Computed values

Crystal; Symmetry; System; Method; Remark; Result; experiment
BiSnInAu3; R3, no. 146; under +5.4% shear between [11-20] and [1-100]; DFT-r2SCAN; without LO-TO splitting; highest-frequency Γ mode without LO–TO splitting 146 cm^-1; -
V6Nb; R-3; -; DFT-PBEsol; without LO-TO splitting; highest-frequency Γ mode without LO–TO splitting 255 cm^-1; -
Au3Ni; P4/mmm, no. 123; -; DFT-r2SCAN; -; intrinsic resistivity at 300 K 3.4 micro-ohm cm; -
BeLiAs; P4/nmm, no. 129; (100) biaxial strain, ε = +3%; GW (G0W0@PBE); -; theoretical E_gap 1.47 eV; -
InVPF6; P3, no. 143; -; optB88-vdW+U; -; maximum site-projected spin moment 2.741 μ_B; -
SrSbAs; Cmcm; -; PET-OMat-S (machine-learned potential); without LO-TO splitting; highest-frequency Γ mode without LO–TO splitting 199 cm^-1; -
Ti3Zn; Pm-3n; -; r2SCAN+D3(BJ)-ATM; -; cell volume per atom 15.7 Å³/atom; -
Si2Se; Cmcm, no. 63; at a pressure of 2 GPa; r2SCAN+rVV10; -; near-Fermi-level density of states (DOS, window half-width ≈ 0.2 eV) 0.025 states/eV per atom; -
Zn3AgKO4; Cm, no. 8; -; DFT-r2SCAN; doubtful; reciprocal of the direction-averaged inverse hole effective mass 1.089 m_e; -
Zr5Co; P4/mmm; +3% shear strain between [100] and [001]; DFT-PBEsol; -; "near-Fermi-level density of states (DOS, window half-width ≈ 0.2 eV) 1.086 states/eV per atom; total energy per atom referenced to zero strain 2.656 meV per atom; stress in shear 1.421 GPa"; -
Zr2V2C3Si; Imm2; on the lattice of Zr2Ta2C3Si; BEEF-vdW; -; near-Fermi-level density of states (DOS, window half-width ≈ 0.2 eV) 0.512 states/eV per atom; -
GeCu2O4; Fddd, no. 70; (110) biaxial strain, ε = -1%; CHGNet 0.3.0 (machine-learned potential); -; "total energy per atom referenced to zero strain 0.595 meV per atom; mean biaxial stress (tension positive) -0.757 GPa"; -
AuAgPt2; P2/m, no. 10; (001) biaxial strain, ε = +1%; rev-vdW-DF2; -; cell volume per atom 16.3 Å³/atom; -
orthorhombic perovskite potassium niobium oxide; -; under +3.38% shear between [001] and [100]; evGW0@r2SCAN; -; theoretical E_gap 3.84 eV; -
sulphuryl chloride; Fdd2, no. 43; at a pressure of 2 GPa; HSE06+D3; doubtful: it relaxed to a cell whose proportions differ from the given one's by over 8%; cell volume per atom 19.1 Å³/atom; -
Ca2TeBr2; C2/m, no. 12; -; optB88-vdW; -; theoretical E_gap 2.73 eV; -
CuAu-ordered copper indium sulfide; P-4m2, no. 115; (110) biaxial strain, ε = +3%; BEEF-vdW; -; cell volume per atom 22.7 Å³/atom; unstrained CuInS2 (I-42d): volume 21.04 Å³/atom (diffraction)
AlYLaZn; F-43m, no. 216; -; DFT-PBEsol; -; "elastic stiffness coefficient c44 49.78 GPa; νH 0.259; polycrystalline longitudinal sound velocity 4.350 km/s; speed of sound (shear waves, polycrystal) 2.481 km/s; Debye temperature derived from elastic moduli 283.4 K"; -
Tl4AsBi3; P-43m, no. 215; -; DFT-HSE06; -; E_form 0.16 eV/atom; -
Zn3HgS3Te; R3m, no. 160; +0.8% uniaxial strain parallel to [1-100]; PET-MAD-S 1.6+D3(BJ) (machine-learned potential); -; lowest zone-center optical phonon frequency (negative if imaginary) 16.49 cm^-1; -
ZnCuTi; P6_3/mmc, no. 194; -; MS2; -; near-Fermi-level density of states (DOS, window half-width ≈ 0.2 eV) 0.626 states/eV per atom; -
FeTlS2; C2/m, no. 12; -; DFT-HSE06; "not the ground state; doubtful: it relaxed to a cell whose proportions differ from the given one's by over 8%"; theoretical E_gap 0.00 eV; -
ZnPdRhCd; F-43m, no. 216; constrained to the MgRhPdZn lattice; DFT-HSE06; -; theoretical E_gap 0.00 eV; -
Be4SeO3; P-43m; -; DFT (LDA); doubtful; static dielectric constant ε0 10.8; -
LuFrO2; P6_3/mmc, no. 194; -; DFT-r2SCAN; -; E_form -2.76 eV/atom; -
Mg5SSe4; Immm, no. 71; -; mBJ; -; reciprocal of the direction-averaged inverse hole effective mass 0.669 m_e; -
copper(II) oxide; P4_2/mmc, no. 131; -; DFT-PBEsol; -; near-Fermi-level density of states (DOS, window half-width ≈ 0.4 eV) 0.569 states/eV per atom; -
RbIn4I5; I4/m; +2.25% biaxial strain in the (001) plane; DFT-HSE06; -; "theoretical minimum direct band gap 2.541 eV; total energy per atom referenced to zero strain 4.153 meV per atom; mean biaxial stress (tension positive) 0.598 GPa"; -
Hg3As2Cl2; P-1, no. 2; -; HSE06+D3; -; theoretical E_gap 1.36 eV; -
PtTa5; Cmmm, no. 65; constrained to the V5Pt lattice; DFT-r2SCAN; -; theoretical E_gap 0.00 eV; -
PdIr2Si2; P4/mbm, no. 127; -; DFT-r2SCAN; -; "ρ 13.29 g cm⁻³; nearest-neighbor distance averaged over all atoms 2.496 Å; a 7.019 Å; cell parameter along the c axis 2.776 Å; average Ir-site bond length (13 nearest neighbors) 2.726 Å"; -
Hg3CdS3Te; Pmn2_1, no. 31; -; Stillinger-Weber (force field); -; "G_VRH 23.97 GPa; Young's modulus E in the Hill approximation 63.38 GPa; highest phonon frequency at q = 0 for the cell used in the calculation 353.4 cm^-1; mixing energy relative to Hg4S3Te and Cd4S3Te in the Pmn21 structure -0.361 meV per atom; νH 0.322; polycrystalline longitudinal sound velocity 3.559 km/s"; -